Computed values

We ran DFT (r2SCAN) on cadmium metastannate (CdSnO₃) (C2/m) and found that its atomic volume is 13 Å^3/atom.
We ran PET-MAD-S 1.6 (machine-learned potential) on InScB₂O₆ (R3̄) (+2.4% uniaxial strain along [1-100]) and found that its atomic volume is 10 Å^3/atom.
In the lab, Li3Sb (P63/mmc) at ambient pressure shows a volume of 19.88 Å³/atom (diffraction). When hexagonal Li3Sb (P63/mmc) (at 3 GPa) is calculated with PBE+D3, the atomic volume is 18 Å^3/atom.
We ran MACE-MPA-0 (machine-learned potential) on chromium tantalate (CrTaO₄) (Cmmm) (-1% biaxial strain in the (001) plane) and found that its atomic volume is 11 Å^3/atom.